DFT results

Calculations on GeSi$_3$ (Cm) (-1% equibiaxial strain in (001)) with PBEsol yield a volume per atom of 20 Å³ per atom.
Calculations on Bi$_2$Sb$_2$Se$_3$Te$_3$ (Pm) (-1% equibiaxial strain in (001)) with PBE+D3(BJ) yield a volume per atom of 30 Å³ per atom.
Calculations on Al$_4$Se$_3$S (P3m1) with r2SCAN+D3(BJ) yield a volume per atom of 24 Å³ per atom.
With r2SCAN, we obtain for YAl2N3 (P3m1) a volume per atom of 13 Å³ per atom.
In the lab, BPO4 (P3121) shows a volume of 9.48 Å³/atom (diffraction). Calculations on boron phosphate (I222) with PBE+D3(BJ) yield a volume per atom of 12 Å³ per atom.
Calculations on Pb2HfZrO6 (P4/mmm) with PET-OMat-S (machine-learned potential) yield a volume per atom of 14 Å³ per atom.
Calculations on Ti$_2$NiCu (P2$_1$/m) (+0.75% strain applied along the [001] axis) with EAM (force field) yield a volume per atom of 15 Å³ per atom.
Calculations on Rb2KCs3Cl3Br3 (Cmm2) (+3.6% isotropic strain within the (010) plane) with PET-OMat-S (machine-learned potential) yield a volume per atom of 38 Å³ per atom.